Calculated properties

With r²SCAN, we obtain for Ba3Si2O7 (space group P63/mmc) a volume of 17 Å³/atom.
With HSE, we obtain for In8Ga7Al16IrO48 (space group P2) a volume of 12 Å³/atom.
With r²SCAN, we obtain for tetragonal intermetallic RbIn4 (space group No. 139) a volume of 31 Å³/atom.
With r²SCAN, we obtain for LuCuMo2O8 (space group I-4) a volume of 12 Å³/atom.
With HSE, we obtain for tetragonal BaSr2GeO5 (space group No. 140) a volume of 16 Å³/atom.
With optB86b-vdW, we obtain for MoO3-II (space group P21/m) a volume of 13 Å³/atom. When MoO3 (Pnma) is measured, the volume is 12.69 Å³/atom (diffraction).
Calculations on monoclinic K2TiO2(O2) (space group No. 15) with HSE yield a volume of 15 Å³/atom.
With r²SCAN, we obtain for Ca2PbSnSi2O10 (space group P21/m) a volume of 13 Å³/atom.